Calculated properties

Calculations on tetragonal Cu<sub>32</sub>Hg<sub>15</sub>CrO<sub>64</sub> (I-4) with r2SCAN+U (remark: the magnetic order is undecided) yield a maximum magnetic moment on an individual atom of 2.49 Bohr magnetons, a magnetization of 0.04 T and an abs(P(E<sub>F</sub>)) of 32 %.

Calculations on triclinic Pb<sub>27</sub>RhTi<sub>2</sub>O<sub>33</sub> (P1) with r2SCAN+rVV10 (remark: the magnetic order is undecided) yield a maximum magnetic moment on an individual atom of 0.42 Bohr magnetons, a magnetization of 0.01 T and an E(lowest non-FM order) − E(FM) of 0.0 meV per magnetic atom.

With r2SCAN+U, we obtain for double perovskite strontium nickel molybdate (I4/m) a maximum magnetic moment on an individual atom of 1.70 Bohr magnetons, a magnetization of 0.00 T and an E(lowest non-FM order) − E(FM) of -17 meV per magnetic atom. As measured, it has an ordered moment of 1.92 μB (for Ni, 2 K, neutron powder diffraction).

With r2SCAN meta-GGA, we obtain for Y3CuGe3 (Imm2) a maximum magnetic moment on an individual atom of 0.08 Bohr magnetons, a magnetization of 0.05 T, an abs(P(E<sub>F</sub>)) of 19 % and an E(lowest non-FM order) − E(FM) of 5 meV per magnetic atom.